Calculations on antiperovskite Mn₃GaC with SevenNet-l3i5 (machine-learned potential) yield a formation energy of -0.17 eV per atom. When Fe (Im-3m) is measured, the shear modulus is 82 GPa (α, 293 K), the Young's modulus is 200 GPa (α), the C11 is 237 GPa (α, bcc, single crystal, 298 K), the C12 is 141 GPa (α, bcc, single crystal, 298 K), the C44 is 116 GPa (α (ferrite), single crystal) and the Poisson's ratio is 0.28 (α, bcc). Calculations on bcc elemental iron with SevenNet-0 (machine-learned potential) yield a shear modulus (Hill average) of 55.55 GPa, a Young's modulus (Hill average) of 139.6 GPa, an elastic constant C11 of 120.8 GPa, an elastic constant C12 of 83.14 GPa, an elastic constant C44 of 110.1 GPa and a Poisson's ratio (Hill average) of 0.257. Calculations on monostrontium ruthenate (SrRuO₃) [No. 63] with LDA (remark: doubtful: it includes the strain energy of another functional's geometry) yield an energy relative to the I4/mcm structure of 19.80 meV/atom. With PBEsol, we obtain for BaSn3O4 [Cm] (at 2 GPa) a mean electron effective mass of 0.39 electron masses. Calculations on VSn₃S₇Se [No. 156] (ε_biax = -1% in the (0001) plane) with r2SCAN yield a density of states within about 0.4 eV of the Fermi level of 0.267 states/eV per atom, a spin polarisation near the Fermi level of 76.01 % and a largest spin moment on one atom of 1.372 μB. Calculations on CdTe [P63/mmc] with PBE+D4 yield an energy relative to the rocksalt structure of 71.39 meV/atom. With PBEsol, we obtain for Cs₂NaAlCl₆ [No. 225] (biaxially strained by -3% in the (001) plane, cell otherwise fixed) a mean in-plane stress, positive in tension of -2.154 GPa. Calculations on Sr₂TiHfO₆ [No. 123] (pressure: 3 GPa) with PBE yield a change in volume of -1.751 %. With revPBE, we obtain for Sn₂CGe [No. 115] (pressure: 4 GPa) a calculated band gap of 0.00 eV. With PBE0@PBE, we obtain for Ge₃Si₁₃ [No. 6] (biaxially strained by +1.5% in the (001) plane, cell otherwise fixed) a calculated smallest direct gap of 1.841 eV. With revPBE+D3(BJ), we obtain for orthorhombic silicon(IV) sulfide (pressure: 4 GPa) a mean electron effective mass of 0.62 electron masses. Calculations on RbScMnF₆ [No. 74] with r2SCAN yield a largest spin moment on one atom of 4.620 μB. When LaHg2 (P6/mmm) is measured, the volume is 25.83 Å³/atom (diffraction). With LDA, we obtain for LaHg₂ [No. 191] a volume of 24.5 Å³ per atom. Calculations on GaInO3 [R3c] (+1.5% biaxial strain in the (0001) plane) with PBE yield a mean electron effective mass of 0.15 electron masses. With SevenNet-l3i5 (machine-learned potential), we obtain for KLaZr₂O₆ [No. 225] an energy relative to the Pmma structure of 129.0 meV/atom. Calculations on K₃B₂Nb₃O₁₂ [No. 157] (ε_biax = +0.8% in the (0001) plane) with PBEsol (remark: doubtful) yield a hole mass (harmonic mean over directions) of 1.957 m_e. With PBEsol, we obtain for In₂AlP₂Sb [No. 44] (ε_biax = -0.75% in the (100) plane) a volume of 26.2 Å³ per atom. Calculations on Zr2As3NS12 [Pm] with r2SCAN+rVV10 (remark: doubtful: it includes the strain energy of another functional's geometry) yield a formation energy of -0.49 eV per atom. With PBE, we obtain for Ca2SeSO6 [Pmn21] (+3.6% biaxial strain in the (001) plane, other dimensions held) a calculated smallest direct gap of 4.212 eV. Calculations on Ti2CuAl [Cmmm] (+3.6% uniaxial strain along [100]) with EAM (force field) yield an energy relative to the unstrained cell of 3.929 meV/atom and a uniaxial stress, positive in tension of 1.605 GPa. With PET-OMat-S (machine-learned potential), we obtain for Cu₂PI [No. 166] a shear modulus (Hill average) of 19.87 GPa, a Young's modulus (Hill average) of 53.73 GPa, an elastic constant C11 of 109.9 GPa, an elastic constant C12 of 49.45 GPa, an elastic constant C13 of 45.18 GPa and an elastic constant C33 of 66.30 GPa. Calculations on ScInN₂ [No. 166] with PET-OMat-S+D3(BJ) (machine-learned potential) yield an energy relative to the P-3m1 order of 19.15 meV/atom. With PBE+U, we obtain for Mn₆OF₁₁ [No. 38] a formation energy of -2.85 eV per atom. Calculations on P-copper tungsten sulfide (ε_biax = +3% in the (001) plane) with PBE+D3(BJ) yield an energy relative to the unstrained cell of 14.01 meV/atom and a mean in-plane stress, positive in tension of 3.393 GPa.